Benchmark for cubic perovskite RbCoF3

Lattice constant a: calculated: rVV10 4.149 Å; LDA 3.997 Å; HSE06 4.144 Å; r²SCANh 4.106 Å; vdW-DF-cx 4.109 Å; BEEF-vdW 4.236 Å; revTPSS 4.137 Å; PBE 4.175 Å; PBE+D3 4.145 Å; BLYP 4.22 Å; PBE0 4.142 Å; PBE+U 4.196 Å; r²SCAN+U 4.123 Å; PBEsol 4.077 Å | measured: 4.116 Å (perovskite); 4.141 Å; 4.138 Å (cubic perovskite, 298 K)
Transverse speed of sound: calculated: r²SCAN+U 2.95 km/s | measured: 2.888 km/s (cubic perovskite, 295 K, Hill average of single-crystal elastic constants, ultrasonic pulse)
Longitudinal speed of sound: calculated: r²SCAN+U 5.35 km/s | measured: 5.286 km/s (perovskite (cubic), 295 K, Hill average from single-crystal constants, ultrasonic pulse)